HSE06 hybrid DFT predicts that orthorhombic Ti3MoSi4 [Pmmm] has a computed energy gap of 0.00 eV. HSE06 hybrid DFT predicts that tetragonal ordered Hf0.5Zr0.5O2 [P4/nmm] has a computed energy gap of 5.12 eV. DFT-LDA gives trigonal TiReSe4 [P-3m1] (lattice parameters set to TiReS4 values) a computed energy gap of 0.00 eV. r2SCAN meta-GGA predicts that orthorhombic La2Pt8P [Amm2] (+1.6% [100] uniaxial strain) has a computed energy gap of 0.00 eV. Experimentally, unstrained CuAlS2 (I-42d) has a band gap of 3.45 eV. HSE06 hybrid DFT predicts that chalcopyrite copper aluminum disulfide [I-42d] (under biaxial strain of -1% in the (110) plane) has a computed energy gap of 3.11 eV. In the lab, unstrained PbO (orthorhombic beta, Pbcm) shows a band gap of 2.5 eV. revTPSS predicts that β-lead(II) oxide [Pbcm] (+3.6% (100) biaxial strain, out-of-plane dimension fixed) has a computed energy gap of 2.09 eV. TM predicts that cubic Co7Sn [Fm-3m] (+2.4% [110] uniaxial strain) has a computed energy gap of 0.00 eV. GGA-PBEsol gives Hf2Ti2IrCu [P4/mmm] a computed energy gap of 0.00 eV. HSE06 hybrid DFT predicts that SrCa3SiGe [Pmc21] has a computed energy gap of 0.82 eV. rev-vdW-DF2 predicts that trigonal SiP2O6F2 [P-3] (under biaxial strain of +0.75% in the (0001) plane) has a computed energy gap of 6.15 eV. r2SCAN meta-GGA predicts that tetragonal ordered ScAs0.125P0.375Sb0.5 [I4/mmm] has a computed energy gap of 0.00 eV. HSE06 hybrid DFT gives tetragonal In2Al3N4P [I-4m2] a computed energy gap of 0.00 eV.